DFT results

With LDA, we obtain for ordered Mg4PdAg2Sn0.5Si0.5 (C2/m) a mean density of states in a window of roughly ±0.4 eV centred on EF of 0.289 states/eV per atom.

Calculations on C6H6AlIO2 (P-1) (2 GPa) with r²SCANh yield a computed bandgap of 3.74 eV.

Calculations on Sc2MnCo3 (Cmmm) with PET-OMat-S (machine-learned potential) yield a mean atomic volume of 14.0 A^3/atom.

Calculations on Mg2La2Sb2N (I4/mmm) with HSE06 yield a formation enthalpy of -1.13 eV atom⁻¹.

Calculations on RbAsCl4 (C2) with PBEsol yield a mean atomic volume of 31.9 A^3/atom.

With LDA, we obtain for Mo2Au (I4/mmm) (20 GPa) a mean density of states in a window of roughly ±0.2 eV centred on EF of 0.694 states/eV per atom and a ⟨vF⟩ of 5.907 10⁵ m/s.

Calculations on Na2InBiI6 (R3) (ε_biax = +1% in the (0001) plane, all other strains zero) with LDA (remark: doubtful) yield a conduction-band effective mass of 0.60 m₀.

Calculations on Ga4AlPN6 (R3) with HSE06 yield a computed bandgap of 2.59 eV.

With r²SCAN, we obtain for In6N4PAs (P3m1) (6 GPa) a lattice parameter a of 3.671 Å, a cell parameter along the c axis of 18.49 Å, a volumetric mass density of 6.549 g/cm3, a mean nearest-neighbour (NN) spacing of 2.203 Å, a shortest N–neighbor distance in the first coordination shell of 2.125 Å and a longest center-to-vertex distance in the N coordination polyhedron of 2.202 Å.

Calculations on Cs8AgAuBr6 (Immm) with HSE06 yield a mean atomic volume of 51.0 A^3/atom.

With BLYP, we obtain for NaBiS2 (P4/mmm) a computed bandgap of 0.00 eV. When NaBiS2 (alloy, Fm-3m) is measured, the band gap is 1.4 eV (nanostructure, optical absorption).

With PBEsol, we obtain for In5AlAs4Sb2 (P3m1) an elastic stiffness c44 of 21.71 GPa, an isotropic Poisson ratio (VRH) of 0.298, a HV (empirical estimate) of 3.652 GPa, an isotropic aggregate VP of 3.947 km/s, a transverse sound velocity vt of the polycrystalline aggregate of 2.116 km/s and a Debye temperature from elastic constants of 228.2 K.

With rVV10, we obtain for BiSb3P4O4 (P1) a lowest zone-center optical phonon frequency (negative if imaginary) of 46.11 cm⁻¹.

Calculations on NaRhF6 (R-3) with r²SCAN yield a mean density of states in a window of roughly ±0.2 eV centred on EF of 0.687 states/eV per atom, a spin polarisation of the electronic states near the Fermi level of -100 % and a largest single-site spin moment (m_max) of 1.231 Bohr magnetons.

With PBEsol, we obtain for ordered Cd0.375Zn0.625S0.75Se0.25 (P3m1) a formation enthalpy of -0.68 eV atom⁻¹.

With GLLB-SC, we obtain for NaAg3HfTe4 (P-43m) (uniaxial strain ε = +1.6% along [001]) an orientationally averaged effective hole mass (harmonic average) of 0.542 m₀.